First-principles data

compound  symmetry  case  method  remark  low-frequency dielectric constant  measured
SrBiO3  R3  -  r²SCAN+D3(BJ)-ATM  -  18.6  -
CsRbCd2P2  P4mm  -  r²SCAN  doubtful  15.3  -
MgGa2SeSTe2  #1  -  r²SCAN  -  9.5  -
magnesium fluorozirconate  #12  -  GGA-PBEsol  -  5.6  -
Ba2MgP2  #36  -  r²SCAN  -  16.0  -
LiClF2  #12  -  GGA-PBEsol  -  19.5  -
Hf2ZrS6  #8  uniaxial strain ε = -1% along [100]  r²SCAN  -  31.5  -
AgAlSiS4  #82  +0.5% (001) biaxial strain  N12  -  7.5  -
Mg6SSe5  #12  -  r²SCAN  -  17.1  -
Ba2Mg2SeS3  #25  -  r²SCAN  -  13.1  -
Na2ScO6Cl  R-3  -  GGA-PBEsol  doubtful  35.1  -
SrThF6  #225  -  r²SCAN  -  4.9  -
FrKI2  #166  -1.5% (0001) biaxial strain  GGA-PBEsol  -  5.7  -
ordered Hf0.5Zr0.5O2  #31  uniaxial strain ε = -1.5% along [100]  r²SCAN  -  26.5  Hf0.5Zr0.5O2 (orthorhombic Pca2_1 (ferroelectric), Pca21): static permittivity = 32 (film, 10 nm, 300 K, capacitance-electric field measurement)
BeHgZn2S4  #160  uniaxial strain ε = +0.75% along [1-100]  GGA-PBEsol  doubtful  11.3  -
Ba2SrWO6  #225  in the Ba2SrSeO6 lattice  r²SCAN+D3(BJ)-ATM  -  39.8  -